DFT results

bismuth oxyselenide (Bi2O2Se) (I4/mmm), +2.25% shear strain between [001] and [100] | HSE06 (remark: doubtful) | mh* (harmonic average over directions) 0.461 mₑ [measured: unstrained Bi2O2Se (I4/mmm): hole mass = 0.3 m_e (single crystal, transverse, ARPES)]
IrTiSi (Pnma), -0.5% uniaxial strain along [001] | PBEsol | average volume per atom 14.3 Å³/atom
Sn4TiZr4Sc (P4/m) | r²SCAN | density of electronic states g(E) within roughly 0.2 eV on either side of the Fermi level 0.886 states/eV per atom | Voigt–Reuss–Hill shear modulus 60.93 GPa | Hill Young's modulus EH 153.3 GPa | elastic tensor component C11 178.7 GPa | elastic tensor component C12 70.42 GPa | elastic tensor component C13 75.77 GPa
AgCu4S4 (P-3m1) | PBEsol | density of electronic states g(E) within roughly 0.2 eV on either side of the Fermi level 0.245 states/eV per atom
Al2W3Mo2Ta (C2) | r²SCAN | density of electronic states g(E) within roughly 0.2 eV on either side of the Fermi level 0.297 states/eV per atom
Ag3Mg5 (Cmmm) | r²SCAN | average volume per atom 18.7 Å³/atom
ZrAu4S4 (I-42m) | HSE06 | computed band-gap energy 0.61 eV
La2Ag3Al (Fmmm), +2.25% shear strain between [001] and [010] | r²SCAN | average nearest-neighbor distance ⟨dNN⟩ 2.877 Å | minimum distance from Ag to its nearest neighbors 2.650 Å | longest Ag bond length in the first coordination shell 2.875 Å
AgBC4As4 (P-43m) | PBEsol | median optical excitation energy 3.617 eV
Mo5WN3 (P3m1), +1% biaxial strain in the (0001) plane | r²SCAN | density of electronic states g(E) within roughly 0.2 eV on either side of the Fermi level 0.545 states/eV per atom | E_strain 4.106 meV per atom | avg. in-plane stress (+ = tension) 5.553 GPa
Al4Ni2CoW (P4/mmm) | LDA | computed band-gap energy 0.00 eV
Ni7W (P-6m2) | HSE06 | density of electronic states g(E) within roughly 0.2 eV on either side of the Fermi level 0.348 states/eV per atom
OsCaF6 (R-3m) | r²SCAN | net magnetization 0.25 μB/atom
Ni3Pt4Os (I4/mmm) | MACE-MPA-0 (machine-learned potential) | average volume per atom 13.8 Å³/atom
Sr2YFeO6 (Fm-3m) | HSE06 | bulk elastic modulus 151 GPa
Ni3V4 (P6/mmm) | PBEsol | elastic tensor component C33 422.8 GPa | elastic tensor component C44 109.5 GPa | Voigt-Reuss-Hill Poisson ratio ν_VRH 0.252 | polycrystalline longitudinal elastic wave velocity vl 7.298 km s⁻¹ | transverse wave speed cT in a polycrystalline solid 4.205 km s⁻¹ | θD^el 611.5 K
Cd3S2Se (P63mc), at 2 GPa | TM | onset energy of strong light absorption (abs. coeff. 10/μm) 2.908 eV | R at 589 nm 21.02 % | refractive index n (λ = 589 nm) 2.665 | extinction coefficient at 589 nm 0.255 | refractive index n (λ = 193 nm) 2.365 | extinction coefficient at 193 nm 1.758
Ti2NbSb (Ama2), -2.25% biaxial strain in the (001) plane, other dimensions held | LAK | density of electronic states g(E) within roughly 0.2 eV on either side of the Fermi level 1.150 states/eV per atom
Ba2NiO3F (P4/nmm) | HSE06 | transverse wave speed cT in a polycrystalline solid 2.519 km s⁻¹ | θD^el 337.5 K
Cu3Ti2 (I4/mmm), -0.5% biaxial strain in the (001) plane | HSE06 (remark: doubtful: the k-mesh, or the interpolation on it, may be too coarse) | net magnetization 0.30 μB/atom
GaVO4 (Cmmm) | TASK | mh* (harmonic average over directions) 1.741 mₑ
Co3SmB2 (P6/mmm), -3.6% uniaxial strain along [0001] | PBEsol+SOC (remark: doubtful) | net magnetization 0.94 μB/atom [measured: unstrained Co3SmB2 (P6/mmm): saturation moment per atom = 0.02 μB]
FeBe5 (F-43m), spins ferromagnetic | r²SCAN | formation energy -0.03 eV per atom
ZnPd2Co (P4mm), +1.5% biaxial strain in the (001) plane, other dimensions held | PBEsol | average nearest-neighbor distance ⟨dNN⟩ 2.574 Å | minimum distance from Pd to its nearest neighbors 2.557 Å | longest Pd bond length in the first coordination shell 2.816 Å